Formula & Symmetry & Case & Functional & Remark & Result & measured \\
\hline
CuNiC4N4 & - & atomically thin sheet & DFT (PBEsol) & - & electron affinity (EA) 5.44 eV & - \\
NiCo3 (100) surface & I4/mmm & 5.2 Å film & DFT (PBEsol) & - & net spin moment 1.48 Bohr magnetons per atom & - \\
MnB2GeO6 & R-3 & Cd replacing B, 1 in 8 & MS-PBEl & doubtful: it includes the strain energy of another functional's geometry & substitution energy E_sub 6.53 eV & - \\
wolframite-type TaGaO4 (010) surface & - & 5.6 Å film & hybrid DFT (HSE06) & doubtful: the cells may differ in a second way, such as a distortion that only some of them made, so their differences needn't come from the stated change & theoretical band gap 5.34 eV & bulk TaGaO4 (P2/c): band gap = 4.61 eV (powder, diffuse reflectance) \\
Sn2Te3 & R-3m & atomically thin sheet, 1 layer & rVV10 & doubtful & DOS within ~0.2 eV of E_F 0.618 states/eV per atom & - \\
SnAg2La & P63/mmc & - & SOGGA & doubtful: it includes the strain energy of another functional's geometry & E_f -0.43 eV/atom & - \\
Ta3Mo2Fe & P4/mmm & (110) surface, 6.7 Å film & DFT (PBEsol) & - & net spin moment 0.07 Bohr magnetons per atom & - \\
Zn4MgS4Se & Imm2 & Ga replacing Mg, 1 in 5 & DFT (PBEsol) & - & substitution energy E_sub 2.73 eV & - \\
CuAl3 & R-3m & (11-20) surface, 5.6 Å film & DFT (r2SCAN) & - & electron work function 4.28 eV & - \\
PdTiZr (001) surface & P4/nmm & 10.5 Å film & DFT (PBEsol) & - & DOS within ~0.2 eV of E_F 1.869 states/eV per atom & - \\
V2RbCsN4 & F-43m & - & DFT (r2SCAN) & doubtful: the cell and its end members may not have kept one structure & energy of mixing ΔE_mix (reference states: RbVN2 and CsVN2, both in space group I-42d) 0.005 meV atom⁻¹ & - \\
CdZnSi2As4 & I-4 & - & GLLB-SC & - & theoretical band gap 1.55 eV & - \\
TaZr5Ge4 & P4/m & neutral Ge self-interstitial, 30-atom cell, from the pure elements & DFT (PBEsol) & - & E_form 0.23 eV & - \\
VNb2Ta3C6 (010) surface & C2/m & 14.0 Å film & DFT (r2SCAN) & - & avg. NN distance r_NN 2.137 Å; height difference between the highest and lowest nuclei in the film 12.49 Å; minimum interatomic distance 2.014 Å & - \\
Pd3In7 & Im-3m & Hf substituting for In (7-fold site), 1 in 28 & SevenNet-0 (machine-learned potential) & - & substitution energy E_sub 0.18 eV & - \\
CsAlSe2 & C2/c & (001) surface, 16.6 Å film & DFT (r2SCAN) & - & ionization potential 5.35 eV & - \\
Cu2Ag & P3112 & - & EAM (force field) & - & incompressibility 138 GPa & - \\
Y2Pt3PdGa2 & P3m1 & neutral Pt vacancy (next to 3 Ga, 4 Pt and 4 Y), 32-atom cell, from the pure elements & DFT-LDA & doubtful: it includes the strain energy of another functional's geometry & E_form 2.00 eV & - \\
Sn2PbCs2Te4 & C2/m & neutral Sn on the Te site (5-fold site), 27-atom cell, from the pure elements & MACE-MPA-0 (machine-learned potential) & - & E_form 1.84 eV & - \\
ThBrCl & P21/m & sheet, 1 layer & rVV10 & - & electron work function 4.80 eV & - \\
MnCa2I6 & P-31m & atomically thin sheet, 1 layer & hybrid DFT (HSE06) & - & ionization potential 7.05 eV & - \\
SnHf2Se6 & - & atomically thin sheet & r²SCAN+rVV10 & - & ionization potential 6.18 eV & - \\
Ti6C2N (100) surface & P42/mnm & 9.9 Å film & DFT-LDA & - & electron work function 2.74 eV & - \\
sillimanite (Al2SiO5) & - & Fe replacing Al (6-fold site), 1 in 8 & mBJ & - & total spin magnetic moment of the cell 3 μ_B; largest local magnetic moment (spin contribution) 2.773 μ_B & - \\
SnCu2Cl6 & - & Au replacing Cu in a sheet, 1 in 8 & MS-B86bl & - & ionization potential 5.78 eV & - \\
NbRuGe & P-6m2 & - & DFT (PBEsol) & - & stiffness matrix element C13 100.2 GPa; stiffness matrix element C33 391.6 GPa; stiffness matrix element C44 69.66 GPa; Poisson's ratio (Hill) 0.320; v_L (polycrystal) 6.001 km/s; transverse wave speed c_T in a polycrystalline solid 3.089 km/s & - \\
Y2NO & R-3m & - & DFT (PBEsol) & - & DOS within ~0.4 eV of E_F 0.243 states/eV per atom & - \\
BiSnInMg & - & (110)-cut slab, about 7 Å thick (on the ordered crystal's own axes), with Cd for the outermost In & DFT (r2SCAN) & - & electron work function 4.14 eV & - \\
Pd3Ge (010) surface & Pnma & 11.6 Å film & HISS & - & theoretical band gap 0.00 eV & - \\
Sc6MnZnN2 & R32 & - & WC & doubtful: it includes the strain energy of another functional's geometry & energy of mixing ΔE_mix (reference states: Sc3ZnN and Sc3MnN, both in space group R-3c) 12.15 meV atom⁻¹ & - \\
Ag4Au (101) surface & I4/mmm & 8.5 Å film & DFT (r2SCAN) & - & DOS within ~0.2 eV of E_F 0.291 states/eV per atom & - \\
MgBa2SeO6 & Fm-3m & neutral O vacancy, 40-atom cell, from the pure elements & r²SCAN+D3(BJ) & - & E_form 2.61 eV & - \\